DFT results

## BaLi₂GeS₄ (P4̄2₁m)
HSE06 results
theoretical band-gap energy: 0.00 eV
experimental value: BaLi2GeS4 (I-42m): band gap = 3.66 eV (powder)

## Au₂GaSn₂ (Cmc2₁), +1.2% uniaxial strain along [010]
HSE12s results
theoretical band-gap energy: 0.00 eV

## Ga₆AlBN₄As₄ (P1), -1.5% biaxial strain in the (001) plane
HSE06 results
theoretical band-gap energy: 0.31 eV

## Zr4Au4AlGa3 (P-43m)
r²SCAN+SOC results
theoretical band-gap energy: 0.70 eV

## MgZn₃S₂TeSe (Pm)
HSE06 results
theoretical band-gap energy: 2.13 eV

## Cr3AgSe8 (C2/m), spins alternating (010) planes
PBEsol results
theoretical band-gap energy: 0.00 eV

## fluorite-type PtAl2 (Fm-3m)
PBEsol results
theoretical band-gap energy: 0.00 eV
experimental value: band gap = 0 eV (a metal, no gap)

## LaCu3O4 (Pm-3n), at 8 GPa
HSE06 results
theoretical band-gap energy: 0.00 eV

## YClAt₂ (R3m), on the lattice of LaClAt2
HSE06+D3 results
theoretical band-gap energy: 2.62 eV

## Pb₂Zn₂S₃Te (Amm2), on the lattice of Pb2Cd2S3Te
HSE06 results
theoretical band-gap energy: 1.40 eV

## SrCaCo₄Al₄N₈ (P1)
PBEsol results
theoretical band-gap energy: 0.00 eV

## HfNi4S4 (I-42m), -0.5% biaxial strain in the (110) plane
HSE06 results
theoretical band-gap energy: 0.00 eV

## WMn4Al (F-43m)
PBEsol+SOC results
theoretical band-gap energy: 0.00 eV

## WAl₈ (I4/mmm), +2% biaxial strain in the (001) plane, other dimensions held
rev-vdW-DF2 results
theoretical band-gap energy: 0.00 eV

## Y₂CoPdC (P4/mmm)
BEEF-vdW results
theoretical band-gap energy: 0.00 eV

## Na2LiCa6N3Te3 (C2/m)
LDA results
theoretical band-gap energy: 0.20 eV

## TiCrP (P-62m), +2.4% biaxial strain in the (0001) plane, other dimensions held
optB88-vdW results
theoretical band-gap energy: 0.00 eV

## CdSnN₂ (I4̄2d)
HSE06 results
theoretical band-gap energy: 0.58 eV

## ZrNi₂Cu₃ (P6/mmm)
HSE06 results
theoretical band-gap energy: 0.00 eV

## 2Ha-TaSe₂
OFR2 results
theoretical band-gap energy: 0.00 eV
experimental value: band gap = 0 eV (2H, a metal, no gap)

## InWN₃ (Pmc2₁), +1% biaxial strain in the (001) plane
HSE06 results
theoretical band-gap energy: 1.78 eV

## AgCu₃Au₃In (P6̄m2), at 3 GPa
PBEsol results
theoretical band-gap energy: 0.00 eV

## Ag₄Ge (P4/nbm)
HSEsol results
theoretical band-gap energy: 0.00 eV
experimental value: Ag4Ge (phase not stated): band gap = 0 eV (a metal, no gap)

## Cd₂Hg₄Se₃S₃ (P1), +2% biaxial strain in the (010) plane
SCAN+rVV10 results
theoretical band-gap energy: 0.00 eV

## TaNbVWTe₈ (Cm), +4.5% biaxial strain in the (100) plane
HSE06 results
theoretical band-gap energy: 0.00 eV

## Pt₈Ni (I4/mmm)
r2SCAN results
theoretical band-gap energy: 0.00 eV

## TaPt₇ (C2/m)
HSE06 results
theoretical band-gap energy: 0.00 eV

## WIr₅Pd₂ (Fmmm)
LDA results
theoretical band-gap energy: 0.00 eV

## Cs₂SiF₆ (Fm3̄m), -2% biaxial strain in the (111) plane
sX-LDA results
theoretical band-gap energy: 9.39 eV

## HfRhIn₅ (P4/mmm), at 1 GPa
r2SCAN results
theoretical band-gap energy: 0.00 eV

## Mg₂CdZnS₄ (P3m1), +2.4% biaxial strain in the (0001) plane
HSE06 results
theoretical band-gap energy: 3.04 eV

## Cs₂PdS₂ (Cmc2₁), -1.2% biaxial strain in the (100) plane
GW (G0W0 from PBE) results
theoretical band-gap energy: 2.19 eV